Simulation summary

Crystal  Symmetry  Case  Theory  Remark  Result  measured
Mg3HgSe4  Pmn21  Ag substituting for Hg, 1 in 4  hybrid DFT (HSE06)  doubtful: it includes the strain energy of another functional's geometry  substitution energy 1.52 eV  -
W₂La₂O₉  P-1  point defect Cd_W (6-fold site), 1/4 substitution  r2SCAN+D3(BJ)  -  computed gap between filled and empty levels 0.529 eV  -
Y2Pt6P  R-3m  (0001) surface, 11.3 Å film  DFT (r2SCAN)  -  computed band gap 0.00 eV  -
Ti₂TaSiC₄  P3m1  (11-20)-oriented surface, d_slab = 8.2 Å  DFT (PBEsol)  -  work function 3.63 eV  -
BiPS  Pnma  -  MACE-MPA-0 (machine-learned potential)  doubtful: it relaxed to a cell whose proportions differ from the given one's by over 8%  shear modulus (Hill average) 14.61 GPa; Young's modulus (Hill average) 37.64 GPa; highest zone-centre vibration of the computed cell 340.3 cm⁻¹; Poisson's ratio (Hill average) 0.288; longitudinal speed of sound in a polycrystal 2.833 km/s; transverse speed of sound in a polycrystal 1.546 km/s  -
YGa4  Imma  (100) surface, 8.8 Å film  hybrid DFT (HSE06)  doubtful: it includes the strain energy of another functional's geometry  surface energy 0.87 J/m2  -
La4Sc  I4/mmm  (110) surface, 5.1 Å film  hybrid DFT (HSE06)  -  density of states within about 0.2 eV of the Fermi level 1.371 states/eV per atom  -
WLi₃O₃F₃  R3  -  DFT (r2SCAN)  doubtful  mean electron mass 6.80 m_e  -
CdHg4ZnS6  Cm  (010) surface, 18.4 Å film  DFT-LDA  -  electron affinity 5.44 eV  -
nickel monosilicide  Pmmn  (100)-oriented surface, d_slab = 7.4 Å  DFT-LDA  doubtful: it includes the strain energy of another functional's geometry  surface energy 2.12 J/m2  -
SnGe₂Se₂Te  Cmc2₁  (110)-oriented surface, d_slab = 11.4 Å  N12-SX  -  computed band gap 1.41 eV  -
AlCuFe  P4/nmm  (100)-oriented surface, d_slab = 4.4 Å  r2SCAN+SOC  -  density of states within about 0.2 eV of the Fermi level 0.509 states/eV per atom; largest spin moment on one atom 3.012 μB; largest orbital moment on one atom, in size 0.055 μB  -
Mo₂Nb₆Hf  C2/m  (100)-oriented surface, d_slab = 9.8 Å  hybrid DFT (HSE06)  -  computed band gap 0.00 eV  -
NiCa₂  Pnma  (010)-oriented surface, d_slab = 9.9 Å  HSE12s  doubtful: it includes the strain energy of another functional's geometry  surface energy 0.68 J/m2  -
KRb₄F₅  I4/m  (110)-oriented surface, d_slab = 12.4 Å  SevenNet-0 (machine-learned potential)  -  surface energy 0.28 J/m2  -
MoFeO₄Cl  P4/nmm  -  optB88-vdW  not the ground state  volume 17.1 Å³/atom  volume 16.24 Å³/atom (diffraction)
Mo₆VTa  P4/mmm  -  optB88-vdW  -  density of states within about 0.4 eV of the Fermi level 0.557 states/eV per atom  -
TiZr₂Se₆  P-31m  sheet, thickness 1 layer  r2SCAN+D3(BJ)  -  cleavage energy 0.37 J/m2  -
Hf₃Te  I-4  -  hybrid DFT (HSE06)  -  energy of formation -0.43 eV/atom  -
D03 GaFe₃  -  -  PBEsol+DMFT  -  largest lasting moment of a d shell in the paramagnet 2.351 μB; largest instantaneous moment of a d shell 2.630 μB  -
AlIn₂P₃  P2₁  neutral point defect V_Al, simulation box of 24 atoms  BEEF-vdW  -  computed widest gap near the Fermi level 0.300 eV; computed gap between filled and empty levels 0.000 eV  -
BaNCOI  Pnma  (001) surface, 5.9 Å film  TM  -  ionization energy 6.47 eV  -
HgCd₃S₄  Pmn2₁  (110)-oriented surface, d_slab = 10.8 Å  hybrid DFT (HSE06)  -  surface energy 0.30 J/m2  -
Hf6VAs2  P31m  Nb substituting for Hf (12-fold site), 1 in 18  optB88-vdW  doubtful: it includes the strain energy of another functional's geometry  substitution energy 0.02 eV  -